DFT results

Calculations on Ga4N2AsSb (Pmm2) with DFT-r2SCAN yield a volume per atom of 18.4 Å3/atom.
With DFT-HSE06, we obtain for 2-manganese tetraphosphide a volume per atom of 14.3 Å3/atom. Experimentally, it has a volume of 14.61 Å³/atom (diffraction).